First-principles data

When Sc17Ru9Hg9 (Cm) is calculated with MS2, the cell volume per atom is 18.9 Å³ per atom.
We ran DFT-r2SCAN on MnGa7Si8O28 (P1) and found that its cell volume per atom is 10.9 Å³ per atom.
We ran r2SCAN+rVV10 on NaInS2 (R-3m, no. 166) and found that its cell volume per atom is 20.7 Å³ per atom. Measurements on NaInS2 (R-3m) find a volume of 20.76 Å³/atom (diffraction).
When AgBi4S7 (Cm, no. 8) is calculated with r2SCAN+rVV10, the cell volume per atom is 24.5 Å³ per atom.
When SrCu6Si2 (P4/mmm, no. 123) is calculated with DFT-r2SCAN, the cell volume per atom is 14.7 Å³ per atom.
When Y3S4 (P63/m, no. 176) is calculated with DFT-r2SCAN, the cell volume per atom is 28.5 Å³ per atom.
When Nd4Mg3Co2 (P2/m, no. 10) is calculated with DFT (LDA), the cell volume per atom is 23.5 Å³ per atom.
When Be8AlSn7As16 (I-4, no. 82) is calculated with r2SCANh, the cell volume per atom is 21.8 Å³ per atom.
We ran r2SCAN+rVV10 on Ni2Te4Br (R-3m, no. 166) and found that its cell volume per atom is 23.5 Å³ per atom.
We ran r2SCAN+rVV10 on Hf4Bi3Sb (P4mm, no. 99) (no spin) and found that its cell volume per atom is 24.9 Å³ per atom.
When PbSnS2 (Pmc21, no. 26) is calculated with r2SCAN+rVV10, the cell volume per atom is 25.2 Å³ per atom.
We ran DFT-HSE06 on TeSO4 (Cc, no. 9) and found that its cell volume per atom is 15.6 Å³ per atom.
We ran DFT-r2SCAN on Mg2IrO4 (C2221) and found that its cell volume per atom is 10.9 Å³ per atom.
When DyRh2P2 (P4/nmm, no. 129) is calculated with DFT-r2SCAN, the cell volume per atom is 15.8 Å³ per atom.
We ran HSE06+D3 on BiGaS3 (Ama2) and found that its cell volume per atom is 24.4 Å³ per atom.
We ran DFT-r2SCAN on Y3MgO (Pm-3m, no. 221) and found that its cell volume per atom is 22.6 Å³ per atom.
We ran DFT-r2SCAN on RbHgAs (P63/mmc, no. 194) and found that its cell volume per atom is 32.3 Å³ per atom.
We ran r2SCAN+rVV10 on V5S8 (pentavanadium octasulfide) (C2/m, no. 12) and found that its cell volume per atom is 17.1 Å³ per atom.
We ran DFT-r2SCAN on YTaC2 (R-3m, no. 166) and found that its cell volume per atom is 13.2 Å³ per atom.
When Zn8Ta7O24(PO4) (Cm, no. 8) is calculated with r2SCANh, the cell volume per atom is 13.1 Å³ per atom.
We ran r2SCAN+rVV10 on TiGeSi (Cmcm) and found that its cell volume per atom is 15.0 Å³ per atom.
We ran DFT-r2SCAN on Rb24La7YSb16O48 (P-3m1) and found that its cell volume per atom is 21.3 Å³ per atom.
When rutile stannic oxide is calculated with HSE06+D3, the cell volume per atom is 11.8 Å³ per atom. In the lab, it shows a volume of 11.92 Å³/atom (diffraction).
When La11In8Ga12HfO48 (F222, no. 22) (no spin) is calculated with r2SCANh, the cell volume per atom is 13.4 Å³ per atom.
When Bi11In20WSe48 (P1, no. 1) is calculated with r2SCAN+rVV10, the cell volume per atom is 28.3 Å³ per atom.
We ran r2SCAN+rVV10 on AuCd3 (P-3c1, no. 165) and found that its cell volume per atom is 20.4 Å³ per atom. As measured, AuCd3 (P63cm) has a volume of 20.38 Å³/atom (diffraction).
When RbCeTe2 (R-3m, no. 166) is calculated with r2SCAN+rVV10, the cell volume per atom is 39.7 Å³ per atom. Measurements on RbCeTe2 (R-3m) find a volume of 39.57 Å³/atom (diffraction).
We ran DFT-r2SCAN on TbAgIn2 (Cmcm) and found that its cell volume per atom is 23.1 Å³ per atom.
When CdC6O4N10H8 (C2/c) is calculated with r2SCAN+rVV10, the cell volume per atom is 10.2 Å³ per atom. In experiments on CdC6O4N10H8 (C2/c), the volume is 10.58 Å³/atom (193 K, diffraction).
We ran DFT-r2SCAN on Ti2AlC MAX phase and found that its cell volume per atom is 13.9 Å³ per atom.
When Na2Ni3O5 (P-1, no. 2) is calculated with r2SCAN+U, the cell volume per atom is 9.8 Å³ per atom.
When hexagonal RbMgF3 (P63/mmc) is calculated with r2SCAN+rVV10, the cell volume per atom is 13.7 Å³ per atom.